DFT results

* cubic Co6BSn2 (Fm-3m, No. 225): DFT (r2SCAN) enthalpy of formation 0.1 eV/atom
* orthorhombic Nb6AgHg3 (Amm2, No. 38): DFT (PBEsol) enthalpy of formation 0.1 eV/atom
* hexagonal Zr6RuSi2 (P-62m, No. 189): hybrid DFT (HSE06) enthalpy of formation -0.6 eV/atom
* orthorhombic Cu2SnSeTe2 (Cmc21, No. 36): PET-OMAD-S (machine-learned potential) enthalpy of formation -0.1 eV/atom
* Mg2HgZnSe4 (I-4): PET-OMat-S (machine-learned potential) enthalpy of formation -0.8 eV/atom
* Ti2MoWGe4Si4 (C222): DFT (PBEsol) enthalpy of formation -0.4 eV/atom
* tetragonal LuAu4 (I4/m, No. 87): DFT (r2SCAN) enthalpy of formation -0.6 eV/atom
* orthorhombic Ti6CrIr5 (Cmmm, No. 65): hybrid DFT (HSE06) enthalpy of formation -0.9 eV/atom
* tetragonal Sr2RhCoSi2 (P-4m2, No. 115): MACE-MPA-0 (machine-learned potential) enthalpy of formation -0.6 eV/atom
* monoclinic InGa4AlSb6 (Cm, No. 8): hybrid DFT (HSE06) enthalpy of formation -0.2 eV/atom
* monoclinic ZnIn5Ga4 (C2/m, No. 12): hybrid DFT (HSE06) (remark: doubtful: it includes the strain energy of another functional's geometry) enthalpy of formation 0.1 eV/atom
* rhombohedral ScSbSe3 (R3m, No. 160), nanosheet, 1 layer: rVV10 enthalpy of formation -0.9 eV/atom
* orthorhombic CsLiAg2Br4 (I222, No. 23): DFT (PBEsol) enthalpy of formation -1.1 eV/atom
* orthorhombic Be2MgZn5S8 (Amm2, No. 38): DFT (r2SCAN) enthalpy of formation -1.1 eV/atom
* trigonal Ti6In2N (P-3m1, No. 164): DFT (r2SCAN) enthalpy of formation -0.7 eV/atom
* rhombohedral Rh2ZnSn4 (R-3m, No. 166): DFT (PBEsol) enthalpy of formation -0.4 eV/atom
* trigonal Sc2CF2 (P-3m1, No. 164), nanosheet, 1 layer: r2SCAN+rVV10 (remark: doubtful: it includes the strain energy of another functional's geometry) enthalpy of formation -2.7 eV/atom
* GeSb2Se4 (R3m): DFT (LDA) enthalpy of formation -0.2 eV/atom
* monoclinic Tl2HfBr2I4 (C2/m, No. 12): SCAN (remark: doubtful: it includes the strain energy of another functional's geometry) enthalpy of formation -1.2 eV/atom
* monoclinic Ti4Sb4Te3Se (C2, No. 5): DFT (PBEsol) enthalpy of formation -0.6 eV/atom
* tetragonal Sr2SbBr (I41/amd, No. 141): DFT (PBEsol) enthalpy of formation -1.5 eV/atom
* Cs2InCrI2Cl4 (I4/mmm): DFT (r2SCAN) enthalpy of formation -1.6 eV/atom
* tetragonal Zr8Cu2GaPd (P422, No. 89): SG4 enthalpy of formation -0.3 eV/atom
* orthorhombic YZr2Ga (Cmcm, No. 63): hybrid DFT (HSE06) (remark: doubtful: it includes the strain energy of another functional's geometry) enthalpy of formation -0.4 eV/atom
* Pt2Fe3Si2 (C2/m): hybrid DFT (HSE06) (remark: doubtful: it relaxed to a cell whose proportions differ from the given one's by over 8%) enthalpy of formation -0.4 eV/atom
* tetragonal YTaO4 (I41md, No. 109): hybrid DFT (HSE06) enthalpy of formation -3.3 eV/atom; vs measured: YTaO4 (M' monoclinic, P2/c): formation enthalpy = -2067 kJ/mol (powder, 298 K, oxide melt solution calorimetry with literature oxide enthalpies)
* tetragonal Fe5Co3PtNi (P4mm, No. 99): DFT (PBEsol) enthalpy of formation 0.0 eV/atom
* orthorhombic BaGa2Al4 (Cmmm, No. 65): DFT (LDA) enthalpy of formation -0.2 eV/atom
* TiVMoCo (P4mm): DFT (LDA) (remark: doubtful: it includes the strain energy of another functional's geometry) enthalpy of formation -0.2 eV/atom
* ScZr2Bi (Cmcm): BEEF-vdW (remark: doubtful: it includes the strain energy of another functional's geometry) enthalpy of formation -0.3 eV/atom
* Sc2Fe2CSn2 (C2/m): vdW-DF (remark: doubtful: it includes the strain energy of another functional's geometry) enthalpy of formation -0.3 eV/atom
* monoclinic K2Rh2SeS3 (Cm, No. 8): DFT (PBEsol) enthalpy of formation -0.8 eV/atom